Calculated properties

At the r2SCAN+SOC level, tetragonal DyOCl shows a largest single-site spin moment (m_max) of 4.785 μ_B. Measurements on it find an ordered moment of 10.1 μB (tetragonal PbFCl-type, for Dy, 3.5 K, powder neutron diffraction).
At the PET-OMAD-S (machine-learned potential) level, Na₃BrI₂ (space group I4/mmm) shows a lowest q = 0 optical phonon frequency ν_opt (minus sign if imaginary) of 35.06 cm-1.
According to HSE06, a neutral Tl vacancy in Tl2Hg3Se4 (space group C2/c) (36-atom cell) (remark: doubtful: a missing or small moment may come from starting with too little spin, or none) has a calculated widest DOS gap near the Fermi level EF of 1.827 eV and a calculated energy gap between occupied and unoccupied states of 0.000 eV. As measured, undoped Tl2Hg3Se4 (C2/c) has an optical gap of 1.57 eV (at an unstated temperature).
According to CHGNet 0.3.0 (machine-learned potential), Ti3C2O (space group C2/m) has a volume per atom of 10.2 Å³/atom.
According to r2SCAN+SOC, Sr₄Pd₄Au₄As₄Bi₃Sb (space group I4mm) (remark: doubtful: it includes the strain energy of another functional's geometry) has a ΔHf of -0.61 eV/atom.
At the HSE12s level, the (110) surface of Pd4AuZn5 (space group P4/mmm) (8.1 Å film) shows an E_vac − EF of 4.46 eV.
According to PBEsol, Ge substituting for Mn in MnCo2Sn (space group Fm-3m) (1 in 8) has a lattice parameter a of 5.913 Å, an average distance from the dopant site to its 8 nearest neighbors of 2.510 Å and a volumetric strain based on volume per atom of 0.656 %.
At the LDA level, P replacing Cu in chalcopyrite AlCuS₂ (site fraction 1/8) shows a calculated widest DOS gap near the Fermi level EF of 1.151 eV and a calculated energy gap between occupied and unoccupied states of 1.151 eV. Experiment gives undoped AlCuS2 (chalcopyrite, I-42d) a band gap of 3.5 eV (298 K).
At the HSE06 level, ordered Ca₂NBr₀.₅I₀.₅(112̄0) surface (space group R3̄m) (film 7.4 angstroms in thickness) shows a calculated energy gap of 2.03 eV.
At the SevenNet-0 (machine-learned potential) level, ordered K₂.₅Li₀.₅Sb (space group R3̄m) shows a ΔHf of -0.41 eV/atom.
At the r2SCANh level, chalcostibite CuSbS₂ shows a calculated energy gap of 1.63 eV. Experiment gives it a band gap of 1.5 eV (direct, p-type).
According to rVV10, a 2D sheet of ReTa₂S₅Se (space group Cm) (thickness of 2 layers) has a calculated energy gap of 0.00 eV.
At the PBEsol level, AlAg₂(010) surface (space group Cm) (film 5.8 angstroms in thickness) shows a calculated energy gap of 0.00 eV.
According to r2SCAN, RuCoEuSi₂ (space group I4̄m2) has a ν_VRH of 0.206, a longitudinal wave velocity of the polycrystalline aggregate of 5.462 km/s, a transverse elastic wave velocity in the polycrystal of 3.323 km/s and a Debye temperature derived from elastic moduli of 430.3 K.
According to MACE-MPA-0 (machine-learned potential), Li replacing Cd in Hg₂CdSTe₂ (space group Cm) (site fraction 1/6) has an energy of substitution of -0.82 eV.
According to HSE06, FeMgRb₂H₆ (space group P3̄m1) has a volume per atom of 15.0 Å³/atom.